DFT results

Q: What does optB88-vdW give for rhombohedral lithium tungsten oxide (R-3)?
A: The volume is 13.7 Å³/atom.
When it is measured, the volume is 13.61 Å³/atom (diffraction).

Task: estimate the RPBE result for tetragonal ordered In0.5Al0.5P (I-42d).
Answer: formation energy -0.43 eV/atom

Task: estimate the MS2 result for orthorhombic Rh2 Si1 (Pnma).
Answer: formation energy -0.67 eV/atom

Q: What does B3LYP give for orthorhombic Ag8 Se6 Sn1 (Pmn21) (remark: it relaxed far from the starting structure)?
A: The volume is 26.2 Å³/atom.
As measured, it has a volume of 22.80 Å³/atom (diffraction).